{"compound": "LiSr2AgO4", "space_group": "P4/mmm", "method": "rVV10", "average volume per atom [Å3/atom]": 14.2}
{"compound": "CdZn3O4 (cadmium zinc oxide)", "space_group": "R3m, no. 160", "method": "r²SCAN", "average volume per atom [Å3/atom]": 12.8}
{"compound": "GaAs (gallium arsenide)", "space_group": "Cmc2_1, no. 36", "experiment": "GaAs (F-43m): volume = 22.59 Å³/atom (diffraction)", "method": "MACE-MPA-0 (machine-learned potential)", "average volume per atom [Å3/atom]": 23.7}
{"compound": "SnHgLi2SeTe3", "space_group": "Cm, no. 8", "system": "ε_[010] = +1.6%, uniaxial", "method": "r²SCAN", "average volume per atom [Å3/atom]": 31.3}
{"compound": "intermetallic NiAuAl2", "space_group": "P3m1, no. 156", "method": "PBEsol", "average volume per atom [Å3/atom]": 14.7}
{"compound": "CaSr3SiGeO8", "space_group": "C2, no. 5", "method": "rigid-ion Morse (force field)", "average volume per atom [Å3/atom]": 15.5}
{"compound": "intermetallic RuAl7", "space_group": "P4/mmm, no. 123", "method": "LDA", "average volume per atom [Å3/atom]": 14.8}
{"compound": "SrPbHf2O6 (strontium lead hafnium oxide)", "space_group": "Imm2, no. 44", "system": "ε_[001] = -1%, uniaxial", "method": "r²SCAN", "average volume per atom [Å3/atom]": 13.8}
{"compound": "Mg3N2 (magnesium nitride)", "space_group": "R-3c, no. 167", "method": "r²SCAN", "average volume per atom [Å3/atom]": 12.0}
{"compound": "MgZn2In2Se6", "space_group": "P1", "system": "+1% biaxial strain in the (100) plane", "method": "MACE-MPA-0 (machine-learned potential)", "average volume per atom [Å3/atom]": 27.8}
{"compound": "intermetallic RuAu5", "space_group": "Cmmm, no. 65", "method": "r²SCAN", "average volume per atom [Å3/atom]": 17.1}
{"compound": "Nb2CSb MAX phase", "space_group": "P6_3/mmc, no. 194", "method": "optB88-vdW", "average volume per atom [Å3/atom]": 16.3}
{"compound": "Al6P4AsSb", "space_group": "P3m1, no. 156", "method": "r²SCAN", "average volume per atom [Å3/atom]": 22.3}
{"compound": "Cu2LiSbS4", "space_group": "I-42m, no. 121", "method": "BLYP", "average volume per atom [Å3/atom]": 22.5}
{"compound": "La2ScCu", "space_group": "P4mm", "method": "SCAN", "average volume per atom [Å3/atom]": 26.9}
{"compound": "BaWF6 (barium tungsten fluoride)", "space_group": "P312, no. 149", "method": "PET-MAD-S 1.6 (machine-learned potential)", "average volume per atom [Å3/atom]": 19.1}
{"compound": "Al6Ni2PtCoRu2", "space_group": "I4mm, no. 107", "method": "HSE06", "average volume per atom [Å3/atom]": 12.8}
{"compound": "Sn2CdZnP3Sb", "space_group": "P1, no. 1", "method": "PBEsol", "average volume per atom [Å3/atom]": 25.6}
{"compound": "Zn4CdSe4Te", "space_group": "R3m, no. 160", "system": "biaxially strained by -1.6% in the (11-20) plane", "method": "SOGGA", "average volume per atom [Å3/atom]": 23.8}
{"compound": "GaSb", "space_group": "R-3m", "system": "+2% uniaxial strain along [0001]", "method": "PET-MAD-S 1.6 (machine-learned potential)", "average volume per atom [Å3/atom]": 29.4}
{"compound": "MgZnHgO3 (magnesium zinc mercury oxide)", "space_group": "P2/m, no. 10", "system": "ε_[001] = -2%, uniaxial", "method": "PET-OMAD-S+D3(BJ) (machine-learned potential)", "average volume per atom [Å3/atom]": 11.4}
{"compound": "Pb3Sn2Se5 (lead tin selenide)", "space_group": "R-3m, no. 166", "method": "r²SCAN", "average volume per atom [Å3/atom]": 28.6}
{"compound": "CsCl-type ZnY", "system": "at 1 GPa", "experiment": "ZnY (Pm-3m) at ambient pressure: volume = 22.90 Å³/atom (diffraction)", "method": "LDA", "average volume per atom [Å3/atom]": 20.6}
{"compound": "intermetallic PdIn", "space_group": "Pm-3m, no. 221", "system": "ε_[110] = +0.8%, uniaxial", "method": "r²SCAN", "average volume per atom [Å3/atom]": 17.5}
{"compound": "CaMgPd2O6", "space_group": "Amm2", "method": "r²SCAN", "average volume per atom [Å3/atom]": 10.6}
{"compound": "Bi2Se3 (bismuth selenide)", "space_group": "P2_1/m, no. 11", "system": "biaxially strained by -3% in the (100) plane", "experiment": "unstrained Bi2Se3 (R-3m): volume = 28.38 Å³/atom (diffraction)", "method": "BLYP", "average volume per atom [Å3/atom]": 35.9}
{"compound": "BaN6 (barium nitride)", "space_group": "Fddd, no. 70", "method": "PBEsol+D3", "average volume per atom [Å3/atom]": 16.5}
{"compound": "TiGaSi (titanium gallium silicide)", "space_group": "Cmcm, no. 63", "system": "biaxially strained by +2.4% in the (001) plane", "method": "SevenNet-0 (machine-learned potential)", "average volume per atom [Å3/atom]": 15.4}
{"compound": "Al4GaN2As3", "space_group": "R3m, no. 160", "system": "biaxially strained by +1.5% in the (0001) plane", "method": "HSE06", "average volume per atom [Å3/atom]": 17.9}
{"compound": "InGaSe2 (indium gallium selenide)", "space_group": "Cm, no. 8", "method": "r²SCAN", "average volume per atom [Å3/atom]": 27.5}
{"compound": "MgZnSiO4", "space_group": "Imma", "method": "r²SCAN", "average volume per atom [Å3/atom]": 9.6}
{"compound": "NbCr7", "space_group": "I4/mmm", "method": "r2SCAN+rVV10", "average volume per atom [Å3/atom]": 12.1}